Calculated properties

ordered ScAs0.5P0.5 [P4/mmm, no. 123] | PET-OMAD-S (machine-learned potential) | volume: 19.0 Å³ per atom
periclase (MgO), at 1.5 GPa | rigid-ion Morse (force field) | volume: 9.4 Å³ per atom; vs measured: MgO (Fm-3m) at ambient pressure: volume = 9.34 Å³/atom (296 K, diffraction)
LiBGeS4 [I-4, no. 82] | r²SCAN+D3(BJ) | volume: 18.7 Å³ per atom
CuAg2Sn intermetallic [Fm-3m, no. 225] | LAK | volume: 19.1 Å³ per atom
AlB2-type HfB2 | PET-OMAD-S (machine-learned potential) | volume: 9.8 Å³ per atom; vs measured: volume = 9.90 Å³/atom (diffraction)
ScInN2 [P4/mmm] | r²SCAN | volume: 12.1 Å³ per atom
NiB [Cmcm], -2.4% biaxial strain in the (100) plane | LDA | volume: 7.5 Å³ per atom; vs measured: unstrained NiB (Cmcm): volume = 8.02 Å³/atom (diffraction)
ordered NaBr0.75Cl0.25 [Pm-3m, no. 221] | PET-OMAD-S (machine-learned potential) | volume: 25.2 Å³ per atom